[PBEsol] Mg3Hf3Ni5Pd in Cmm2: volume per atom = 15.4 Å^3/atom
[r2SCAN] BaAuSi in Pmma: volume per atom = 27.2 Å^3/atom
[PBEsol] Ti2Bi in I4/mmm, +1% biaxial strain in the (100) plane: volume per atom = 19.8 Å^3/atom
[PBEsol] InAsS₄ in I-4, #82: volume per atom = 25.1 Å^3/atom
[PBEsol] cubic perovskite CsHgF₃ in Pm-3m, #221, (111)-plane biaxial strain: -1.2%: volume per atom = 19.0 Å^3/atom; vs observed: unstrained CsHgF3 (Pm-3m): volume = 19.09 Å³/atom (diffraction)
[r2SCAN] Sc₂Pt₄ZnCd in Cmmm, #65: volume per atom = 16.3 Å^3/atom
[LDA] CsAgTe in P-6m2, #187: volume per atom = 34.3 Å^3/atom
[r2SCAN] Ca₂HfZrN₄ in P2/m, #10: volume per atom = 13.1 Å^3/atom
[r2SCAN+SOC] CaAu3Si in I4mm: volume per atom = 20.0 Å^3/atom
[r2SCAN] MgCuP in P4/nmm: volume per atom = 14.9 Å^3/atom
[SCAN] CsYTe2 in R3m: volume per atom = 39.8 Å^3/atom
[PBEsol] SrCuSeF in P4/nmm, #129, -1% [110] uniaxial strain: volume per atom = 17.5 Å^3/atom; vs observed: unstrained SrCuSeF (P4/nmm): volume = 18.25 Å³/atom (diffraction)
[BLYP] Ni₃SnN in Pm-3m, #221, (111)-plane biaxial strain: +1.5%: volume per atom = 12.7 Å^3/atom
[MACE-MPA-0 (machine-learned potential)] SiSe2 in Pa-3: volume per atom = 20.3 Å^3/atom; vs observed: SiSe2 (Ibam): volume = 28.28 Å³/atom (diffraction)
[r2SCAN+SOC] ScLaPt₂Al₂ in P-3m1, #164, at 12 GPa: volume per atom = 18.3 Å^3/atom
[HSE06] Si₃CGe₂ in I-4m2, #119: volume per atom = 17.1 Å^3/atom
[HSE06] V₂GeSn in Pmm2, #25: volume per atom = 19.3 Å^3/atom
[LDA] Rb₃OI in Pm-3m, #221: volume per atom = 31.5 Å^3/atom
[vdW-DF3-opt1] Ca2Mg2AsS2Cl in Imm2: volume per atom = 21.3 Å^3/atom
[r2SCAN] LiZnPO₄ in I-4, #82, +1% [100] uniaxial strain: volume per atom = 11.8 Å^3/atom; vs observed: unstrained LiZnPO4 (Cc): volume = 12.02 Å³/atom (diffraction)
[PBEsol] WCu₄ in I4/mmm, #139: volume per atom = 12.3 Å^3/atom
[r2SCAN] MgCu₂SiSe₃Te in Cm, #8: volume per atom = 23.3 Å^3/atom
[r2SCAN] AgAlSe₂ in P4₂/m, #84: volume per atom = 30.0 Å^3/atom; vs observed: AgAlSe2 (I-42d): volume = 23.83 Å³/atom (diffraction)
[PBEsol] Mg₆NPAs₂ in Fm-3m, #225: volume per atom = 17.9 Å^3/atom
[PBEsol] TiMoSi₄ in F222, #22: volume per atom = 13.5 Å^3/atom
[PET-OMat-S (machine-learned potential)] HfNiPb in F-43m: volume per atom = 19.9 Å^3/atom
[r2SCAN] TaRuAl in Cmcm, #63: volume per atom = 15.7 Å^3/atom
[HSE03] ScPtNiCu in Pmmm, #47: volume per atom = 14.1 Å^3/atom
[PBEsol] In₇NAs₆ in R3m, #160: volume per atom = 26.3 Å^3/atom
[HSE06] La₄SnSe₂S in I4/mmm, #139: volume per atom = 29.3 Å^3/atom
[HSE12s] CaCu₂Si in R-3m, #166: volume per atom = 18.4 Å^3/atom
[HSE06] Mn in R-3m, at 10 GPa: volume per atom = 9.9 Å^3/atom; vs observed: Mn (I-43m) at ambient pressure: volume = 12.21 Å³/atom (298 K, diffraction)